At the HSE level, molybdenum ditelluride (space group P-6m2, #187) shows a computed widest band gap in the vicinity of the Fermi level of 1.266 eV and a computed HOMO-LUMO gap of 1.266 eV. Measurements on MoTe2 (P63/mmc) find a band gap of 0.94 eV (room-temperature photoluminescence). At the r²SCAN level, Cd_Ti in L12 Pd3Ti (space group Pm-3m, #221) (sublattice concentration 1/8) shows an energy of substitution of 0.71 eV. According to r²SCAN+D3(BJ), S2Se2TaW (space group Cm, #8) has an E_f of -0.94 eV per atom. At the v2-sregTM level, MoSi2-type AlAu2 (space group I4/mmm, #139) shows a DOS within ~0.4 eV of E_F of 0.239 states/eV per atom. According to GGA-PBEsol, NiRh5 (110) (space group P4/mmm, #123) (3.8 Å thick layer) has a DOS within ~0.2 eV of E_F of 2.241 states/eV per atom. According to r²SCAN, a (101) film of BaMgAu (about 12 Å thick (on the ordered crystal's own axes)) has a DOS within ~0.2 eV of E_F of 0.742 states/eV per atom. According to HSE, Ag4Cu3 (100) (space group I4mm, #107) (4.2 Å thick layer) has a computed band gap E_g of 0.00 eV. According to HSE06+D3, a free-standing 2D crystal of Hf2S2Se4Ti (space group C2/m, #12) (2 ML) has an ionization potential of 6.04 eV.